MACE-MPA-0+D3(BJ) (machine-learned potential) predicts that the scandium lutetium aluminum oxide Sc<sub>2</sub>LuAlO<sub>6</sub> (P-6m2, #187) has an atomic volume of 12 Å³/atom.
GFN1-xTB (tight binding) predicts that the indium gallium nitride In<sub>5</sub>GaN<sub>6</sub> (P3m1, #156) has an atomic volume of 17 Å³/atom.
DFT-LDA predicts that B1 GeC has an atomic volume of 10 Å³/atom.
Measurements on Pt (Fm-3m) find a volume of 15.08 Å³/atom (diffraction). GGA-PBEsol predicts that Pt (Fm-3m, #225) has an atomic volume of 15 Å³/atom.
MACE-MPA-0 (machine-learned potential) gives the scandium gallium aluminum nitride Sc<sub>2</sub>Ga<sub>2</sub>AlN<sub>5</sub> (I4mm, #107) an atomic volume of 10 Å³/atom.
DFT-LDA predicts that ordered InAs<sub>0.5</sub>P<sub>0.5</sub> (P-4m2, #115) (+2.4% biaxial strain in the (001) plane) has an atomic volume of 26 Å³/atom.
GGA-PBE gives NbAl (C2/m) an atomic volume of 17 Å³/atom.
DFT-LDA gives BaPbSn2O6 (Pmm2) (at 8 GPa) an atomic volume of 13 Å³/atom.
rVV10 gives the tin platinum tungsten sulfide SnPt<sub>2</sub>WS<sub>8</sub> (Cm, #8) an atomic volume of 21 Å³/atom.
PET-OMat-S (machine-learned potential) gives Ca2Hg2CSe (P-6) an atomic volume of 22 Å³/atom.
GGA-PBE predicts that the lead niobium oxide Pb<sub>4</sub>Nb<sub>2</sub>O<sub>9</sub> (P-3m1, #164) has an atomic volume of 16 Å³/atom.
GGA-PBE predicts that VNbCP (P-6m2, #187) (-0.8% biaxial strain in the (10-10) plane) has an atomic volume of 12 Å³/atom.
PET-MAD-S 1.6 (machine-learned potential) gives Sn2Bi2Te5 (Cm) an atomic volume of 35 Å³/atom.
In experiments on Cu2ZnSnSe4 (I-42m), the volume is 22.93 Å³/atom (diffraction). MACE-MPA-0 (machine-learned potential) gives stannite-type Cu<sub>2</sub>ZnSnSe<sub>4</sub> an atomic volume of 24 Å³/atom.
PET-MAD-S 1.6 (machine-learned potential) predicts that TaW intermetallic (P2/m, #10) (+1% uniaxial strain along [100]) has an atomic volume of 17 Å³/atom.
GGA-PBEsol gives filled skutterudite LaFe<sub>4</sub>Sb<sub>12</sub> an atomic volume of 22 Å³/atom.
In experiments on TaGe2 (P6222), the volume is 15.79 Å³/atom (diffraction). CHGNet 0.3.0 (machine-learned potential) predicts that TaGe2 (P6222) has an atomic volume of 16 Å³/atom.
GGA-PBEsol gives CeMg2Si2-type BaPd<sub>2</sub>As<sub>2</sub> an atomic volume of 21 Å³/atom.
Experiment gives TiO2 (P21/c) a volume of 8.68 Å³/atom (diffraction). SevenNet-0 (machine-learned potential) gives baddeleyite-type TiO2 (P21/c) an atomic volume of 10 Å³/atom.
GGA-PBE predicts that YZr2Ni3Al3 (Amm2) has an atomic volume of 17 Å³/atom.
Measurements on LiMnAs (P4/nmm) find a volume of 18.72 Å³/atom (diffraction). SevenNet-l3i5 (machine-learned potential) predicts that LiMnAs (P4/nmm) has an atomic volume of 16 Å³/atom.
GGA-PBE predicts that CuBS2 (R3m) has an atomic volume of 15 Å³/atom.
PBE+U predicts that the silver manganese copper fluoride AgMnCu<sub>2</sub>F<sub>7</sub> (C2/m, #12) has an atomic volume of 14 Å³/atom.
MACE-MPA-0 (machine-learned potential) predicts that WRuCo<sub>6</sub> intermetallic (P-6m2, #187) has an atomic volume of 12 Å³/atom.